DFT results

Crystal, Symmetry, System, Functional, Remark, Result, experiment
NbMoS4, R3m, -, GFN1-xTB (tight binding), without LO-TO splitting, highest phonon wavenumber at q = 0 (without LO–TO splitting) 393 cm⁻¹, -
Ga2AlN3, R3, "+2.4% biaxial strain in the (0001) plane, other dimensions held", HSE06@PBE, -, calculated lowest direct band-gap energy E_dir 3.252 eV, "Ga2AlN3 (alloy, P63mc): band gap = 4.09 eV (film, photoluminescence peak)"
Hf₂Zr₃TaN₆, "P3m1, No. 156", -4.5% isotropic strain within the (0001) plane, r2SCAN, -, perpendicular strain ε⊥ along the (0001) normal 2.529 %, -
barium indium tantalate, "P4/mmm, No. 123", "ε_biax = -1.5% in the (110) plane, all other strains zero", PBE, -, hole conductivity effective mass (directional harmonic mean) 0.634 mₑ, -
GaAlAs₂, "Cm, No. 8", -0.75% strain applied along the [100] axis, PBEsol, -, calculated lowest direct band-gap energy E_dir 1.034 eV, -
Cu₂NiF₅, "C2/c, No. 15", -, PBE+U, -, formation energy from the elements -1.9 eV per atom, -
NaNSe₂, "Imm2, No. 44", -, rSCAN, -, calculated lowest direct band-gap energy E_dir 0.463 eV, -
zinc metasilicate, "C2/m, No. 12", "under uniaxial strain of +3% in the [010] direction, other dimensions fixed", r2SCAN, -, strain energy per atom 9.286 meV atom⁻¹; tension-positive uniaxial stress 10.12 GPa, -
RuPtPd₂Si₄, "Pm, No. 6", -, PET-OMat-S (machine-learned potential), without LO-TO splitting, highest phonon wavenumber at q = 0 (without LO–TO splitting) 399 cm⁻¹, -
Sn3GeO4, C2/m, at 3 GPa, PBE0@PBE, -, calculated VBM–CBM gap 2.8 eV, -
V₂FeSi, "Fm3̄m, No. 225", -, PBE, not the ground state, DOS within ~0.2 eV of EF 1.125 states/eV per atom; mean Fermi speed 2.551 10⁵ m/s; spin polarization near EF 3.55 %; maximum local spin moment 2.064 μ_B, -
Pb₂MnNbO₆, "P2₁/m, No. 11", -, PBE+U, -, formation energy from the elements -2.1 eV per atom, -
Ni₂AuAg, "Pmm2, No. 25", -, MACE-MPA-0 (machine-learned potential), -, cell volume per atom 15 Å³ per atom, -
Li₂In₃Sn₂Pb, "Pmmm, No. 47", -, PBE, -, "mass density 6.682 g/cm3; average nearest-neighbor distance 3.227 Å; unit-cell parameter a 4.518 Å; unit cell dimension b 4.705 Å; unit-cell edge length c 9.387 Å; ⟨dNN⟩ (Li site, 12-fold coordination) 3.281 Å", -
β-copper pyrophosphate, "C2/m, No. 12", -, PBEsol, -, unit-cell parameter a 6.970 Å; unit cell dimension b 8.126 Å; unit-cell edge length c 4.587 Å; mass density 4.105 g/cm3; average nearest-neighbor distance 1.603 Å; β angle of the conventional unit cell 110.4 degrees, Cu2P2O7 (C2/c): density = 4.15 g/cm³
MgZnO2, P-6m2, +0.8% uniaxial strain along [0001], PBEsol, -, mean transverse normal strain -0.236 %, -